Simulation summary

DFT-LDA predicts that Ge3Si2C3 in Fmm2, no. 42 (remark: without LO-TO splitting) has a highest Γ-point phonon frequency of 739 cm^-1.
r²SCAN+rVV10 gives copper chromium diselenide (CuCrSe2) in R3m, no. 160 (under 10 GPa pressure) a cell volume per atom of 17.1 A^3/atom. In the lab, CuCrSe2 (R3m) at ambient pressure shows a volume of 18.89 Å³/atom (diffraction).
PBEsol+D3 predicts that Bi2InTe2Se2Cl in Cm has a cell volume per atom of 27.5 A^3/atom.
r²SCAN+rVV10 gives platinum diantimonide (PtSb2) in Fm-3m, no. 225 an E_f of -0.22 eV per atom. Experiment gives PtSb2 (Pa-3) a formation enthalpy of -159.6 kJ/mol (powder, high-temperature direct synthesis calorimetry).
mBEEF gives Sc2InSe in R3m, no. 160 a density of states N(E) averaged over approximately EF ± 0.2 eV of 0.640 states/eV per atom and an average electron speed at the Fermi level of 3.347 10⁵ m/s.
PET-MAD-S 1.6+D3(BJ) (machine-learned potential) predicts that BaGa2H6 in R3m, no. 160 has an E_f of -0.15 eV per atom.
DFT (r2SCAN) gives Sc4Au4SnGe3 in P-43m, no. 215 an electron effective mass m* of 0.61 mₑ.
DFT (PBEsol) gives AlGaS2Te in Cc, no. 9 a static dielectric constant of 9.1.
LC-ωPBE predicts that GaAl4BP6 in Cm, no. 8 has a calculated lowest direct bandgap of 6.514 eV.
PET-OMAD-S (machine-learned potential) gives YZrF6 in Fm-3m (+1.5% uniaxial strain along [110]) a total energy per atom referenced to zero strain of 0.295 meV atom⁻¹ and a tension-positive uniaxial stress of 0.294 GPa.
DFT (PBEsol) gives BAl2N3 in Cc, no. 9 (biaxial ε∥ = +2%, (100) plane) a static dielectric constant of 10.0.
DFT (r2SCAN) predicts that V2CrFe in C2 has a density of 7.373 g/cc, a mean nearest-neighbour distance of 2.465 Å, an average nearest-neighbor distance around Cr (CN = 8) of 2.477 Å and an average nearest-neighbor distance around Fe (CN = 8) of 2.486 Å.
DFT (PBEsol) predicts that BaIn2O2 in I41/amd, no. 141 has a density of states N(E) averaged over approximately EF ± 0.2 eV of 0.555 states/eV per atom.
HSE03 gives Si4GeC3 in P-43m, no. 215 (biaxial ε∥ = -1.6%, (001) plane) a density of states N(E) averaged over approximately EF ± 0.2 eV of 0.087 states/eV per atom, a total energy per atom referenced to zero strain of 6.882 meV atom⁻¹ and a mean in-plane stress σ∥ (positive = tensile) of -5.570 GPa.
DFT (PBEsol) gives AgCoIn2Bi2 in F222, no. 22 a cell volume per atom of 21.7 A^3/atom.
DFT (PBEsol) gives ScAlTa2O8 in Imm2, no. 44 an incompressibility of 218 GPa.
QSGW gives Be4TeO7 in F-43m, no. 216 a calculated lowest direct bandgap of 5.815 eV.
MACE-MPA-0 (machine-learned potential) predicts that MnAg2SnTe4 in I-42m, no. 121 has a lowest Γ-point phonon frequency excluding acoustic modes (imaginary reported as negative) of 38.90 cm^-1.
WC predicts that Hf3Si in I4/mmm, no. 139 has a calculated band gap of 0.00 eV.
r²SCAN-L predicts that CuGeBi in P3m1, no. 156 has a density of states N(E) averaged over approximately EF ± 0.2 eV of 0.346 states/eV per atom and an average electron speed at the Fermi level of 8.416 10⁵ m/s.
SevenNet-l3i5 (machine-learned potential) gives barium zinc oxysulfide (BaZnOS) in P63mc, no. 186 an E_f of -1.75 eV per atom.
hybrid DFT (HSE06) gives BaSrSeTe in R3m, no. 160 an E_f of -2.12 eV per atom.
MACE-MPA-0 (machine-learned potential) gives BaSr2Cu3O6 in C2/m, no. 12 a cell volume per atom of 14.3 A^3/atom.
r²SCAN+rVV10 gives MnAlF5 in Immm, no. 71 (biaxial ε∥ = +2.4%, (100) plane) a cell volume per atom of 12.5 A^3/atom. In the lab, unstrained MnAlF5 (Cmcm) shows a volume of 12.03 Å³/atom (diffraction).